First-principles data

At the GLLB-SC level, a sheet of δ-GaSe (P63mc) (4 layers) shows a calculated band gap of 1.92 eV. In the lab, GaSe (P63mc) shows a band gap of 3.0 eV (film, 2 layers, 77 K, scanning tunnelling spectroscopy).
According to GGA-PBEsol, HfO2 (Pca21) has a calculated band gap of 4.34 eV. Measurements on HfO2 (phase not stated) find a band gap of 6.0 eV (gate oxide).
According to GGA-PBEsol, the (001) facet of TaZr₂C₃ (I4/mmm) (20.6 Å thick) has a calculated band gap of 0.00 eV.
According to HSEsol, a 2D slab of ordered AlTe₀.₅Se₀.₅ has a calculated band gap of 2.32 eV.
According to r2SCAN meta-GGA, the (110) facet of zinc-blende Si₀.₅Ge₀.₅ (F4̄3m) (H-capped slab of thickness 7.9 Å) has a calculated band gap of 1.48 eV. Experimentally, Si0.5Ge0.5 (alloy, amorphous) has an optical gap of 1.43 eV (film, hydrogenated a-Si,Ge:H, about 50 at.% Ge, magnetron sputtered, Tauc plot).
According to GGA-PBE, the (112̄0) facet of AlGa₂PAs₂ (P3m1) (7.9 Å thick) has a calculated band gap of 1.10 eV.
At the HSE06 hybrid DFT level, the (112̄0) facet of Al₂O₃ (R3m) (6.0 Å thick) shows a calculated band gap of 5.76 eV. When bulk Al2O3 (phase not stated) is measured, the band gap is 8.8 eV.
At the GLLB-SC level, a 2D slab of ordered As₂Te₀.₅Se₂.₅ shows a calculated band gap of 2.38 eV.